r2SCAN meta-GGA predicts that L12 FePt3 (space group Pm-3m, cubic) (at 2.5 gigapascals) (remark: not the ground state) has a volume of 14.6 A^3/atom. When FePt3 (Pm-3m) at ambient pressure is measured, the volume is 14.42 Å³/atom (diffraction).
HSE06+D3 predicts that C4H2N4S4 (space group C2/c) (at 6 GPa) has a volume of 11.6 A^3/atom. Measurements on C4H2N4S4 (C2/c) at ambient pressure find a volume of 15.05 Å³/atom (291 K, diffraction).
r2SCAN meta-GGA gives GaB3NPAs2 (space group Cm, monoclinic) a volume of 12.7 A^3/atom.
r2SCAN meta-GGA predicts that YSc2InN4 (space group Pmmm, orthorhombic) has a volume of 12.6 A^3/atom.